DFT results

We ran DFT (r2SCAN) on orthorhombic MoBe (111) (space group Cmcm, orthorhombic) and found that its specific surface energy is 3.3 J m⁻².

When monoclinic Cu(CO)(HSO4) (space group P21/c, monoclinic) is calculated with r2SCAN+rVV10, the average volume per atom is 13 Å³/atom. Experiment gives Cu(CO)(HSO4) (P21/c) a volume of 14.00 Å³/atom (diffraction).

We ran r2SCAN+rVV10 on cubic YbPd3B (211) (space group Pm-3m, cubic) and found that its specific surface energy is 1.6 J m⁻².

We ran DFT (r2SCAN) on the (11-22) surface of Sc2Fe3Al (space group P63/mmc) and found that its specific surface energy is 1.9 J m⁻².

When rock-salt ScSe (space group Fm-3m, cubic) is calculated with DFT (PBEsol), the crystallographic density Dx is 5.24 g/cc, the energy above the convex hull of competing phases is 38 meV/atom and the DOS at the Fermi level is 0.59 per eV per atom.

When interstitial H in B2C18O4F12 (space group P21/c) is calculated with the study of a defect (r2SCAN+rVV10, against HSE06's band edges), the defect formation energy at mid-gap under the most favorable growth conditions is 1.64 eV.

When cubic LaTiO3 is calculated with r2SCAN+rVV10, the average volume per atom is 12 Å³/atom. In experiments on LaTiO3 (Pm-3m), the volume is 12.05 Å³/atom (diffraction).

We ran the study of a defect in HSE06 (with r2SCAN's lattice and size correction) on Fe_Bi in monoclinic Bi2O2(SO4) (space group C2/c, monoclinic) and found that its donor ionisation energy EC − ED calculated with HSE06 is 3.72 eV, its defect acceptor ionization energy EA − EV calculated with HSE06 is 1.79 eV and its min(ET − EV, EC − ET) for the deepest defect level in HSE06 is 1.79 eV.